DFT results

H6SeSBr2 (R3m)
functional: MACE-MPA-0+D3(BJ) (machine-learned potential)
average volume per atom: 17.1 Å^3/atom

ScPt5Sb (P4/mmm), +2.4% axial strain in the [100] direction
functional: PBEsol
theoretical band gap: 0.00 eV

WAlO4 (C2/m), ε_biax = +2.4% in the (001) plane
functional: HSE06
a-axis lattice constant: 9.324 angstrom
unit-cell parameter b: 5.851 angstrom
unit-cell edge length c: 4.454 angstrom
density: 7.518 g/cm^3
nearest-neighbor distance averaged over all atoms: 1.907 angstrom
shortest Al–neighbor distance in the first coordination shell: 1.894 angstrom
expt.: WAlO4 (C2/m): a = 9.069, b = 5.705, c = 4.541 Å (X-ray diffraction, on the paper's own axes); unstrained WAlO4 (C2/m): density 7.69 g/cm³ (single crystal)

Y2Ni4AlGe3 (P-4m2), -1.5% axial strain in the [100] direction
functional: HSE06
theoretical band gap: 0.00 eV